Calculated properties

GeSi3O8 (C2/m) | MACE-MPA-0+D3(BJ) (machine-learned potential) | mean atomic volume 8 A^3/atom
NbVN2 (P63/mmc) | DFT-PBE | calculated energy band gap 0.0 eV
Mo5ZrN6 (C2/m), +1.6% biaxial strain in the (001) plane, other dimensions held | DFT-r2SCAN | average DOS within approximately ±0.4 eV of the Fermi level 0.391 states/eV per atom | strain energy 11.20 meV atom⁻¹ | mean in-plane stress (negative in compression) 10.74 GPa
TiZrGe2Si2 (P2), +1% biaxial strain in the (001) plane | DFT-r2SCAN | cell parameter a 5.098 angstrom | lattice parameter b 8.743 angstrom | lattice parameter c 5.108 angstrom | ρ 5.728 g cm⁻³ | mean nearest-neighbour distance 2.642 angstrom | smallest first-neighbour distance of zirconium 2.676 angstrom
ZrWSn2S4 (P-6m2), +0.75% biaxial strain in the (0001) plane | rSCAN | average DOS within approximately ±0.2 eV of the Fermi level 0.316 states/eV per atom
corundum-type Ga2O3 | PBE+D3 (remark: doubtful: it includes the strain energy of another functional's geometry) | formation energy -1.9 eV/atom [measured: Ga2O3 (C2/m): formation enthalpy = -2.25 eV/atom]
AlGaN2 (Cm) | DFT (LDA) (remark: doubtful: it includes the strain energy of another functional's geometry) | formation energy -1.3 eV/atom
Mg4CaSr (P63mc) | r²SCAN+rVV10 | calculated energy band gap 0.0 eV
InCuO2 (P4mm) | DFT-PBEsol | average DOS within approximately ±0.2 eV of the Fermi level 0.379 states/eV per atom | mean Fermi velocity ⟨v_F⟩ 4.849 10⁵ m/s
CuGa2 (P4/mmm), on the lattice of Al2Cu | WC | average DOS within approximately ±0.2 eV of the Fermi level 0.340 states/eV per atom | mean Fermi velocity ⟨v_F⟩ 10.75 10⁵ m/s
Hf2Lu2O7 pyrochlore | MACE-MPA-0 (machine-learned potential) | bulk modulus K 193 GPa
C14 Fe2Sc (P63/mmc), -1% biaxial strain in the (0001) plane | DFT-PBEsol | mean atomic volume 13 A^3/atom [measured: unstrained Fe2Sc (Fd-3m): volume = 14.53 Å³/atom (diffraction)]
L12 Rh3Ta | PET-OMat-S (machine-learned potential) | mean atomic volume 15 A^3/atom [measured: volume = 14.38 Å³/atom (diffraction)]
ZnCdSSe (Pmm2) | DFT-PBE (remark: doubtful) | static dielectric constant κ 11
Ga2AlPAs2 (C2), +2.25% biaxial strain in the (001) plane, other dimensions held | DFT-PBEsol | hole effective mass m_h* harmonically averaged over directions 0.139 m_0 | strain energy 10.80 meV atom⁻¹ | mean in-plane stress (negative in compression) 3.474 GPa
LuYSi2O7 (C2), -0.8% biaxial strain in the (001) plane | PET-OMAD-S (machine-learned potential) | mean atomic volume 13 A^3/atom
hexagonal GaN, +1% biaxial strain in the (0001) plane | DFT-PBE | calculated E_g^dir 1.868 eV [measured: unstrained GaN (wurtzite, P63mc): band gap = 3.5 eV]
Co2NiSiGe (P-6m2), +3% biaxial strain in the (0001) plane | SevenNet-l3i5 (machine-learned potential) | mean atomic volume 13 A^3/atom
In3Ga2P5 (R3m) | DFT (LDA) | electron effective mass 0.07 m_0
wurtzite GaAs, -2.25% uniaxial strain along [11-20] | bond-order (force field) | strain energy 3.941 meV atom⁻¹ | uniaxial stress (+ tensile, − compressive) -2.460 GPa
SnPbRb2I6 (P4/mmm), on the lattice of Cs2PbSnI6 | DFT-PBE | lowest q = 0 optical phonon frequency ν_opt (minus sign if imaginary) -40.58 cm^-1
V3Ta5N8 (Fmm2) | DFT-PBE | average DOS within approximately ±0.4 eV of the Fermi level 0.126 states/eV per atom
Mn6ScGe6 (P6/mmm), +1% uniaxial strain along [1-100] | DFT-PBE | mean atomic volume 14 A^3/atom [measured: unstrained Mn6ScGe6 (P6/mmm): volume = 14.33 Å³/atom (diffraction)]
Sn4Si4C5Ge3 (P3m1) | vdW-DF-cx (remark: doubtful: it includes the strain energy of another functional's geometry) | formation energy 0.5 eV/atom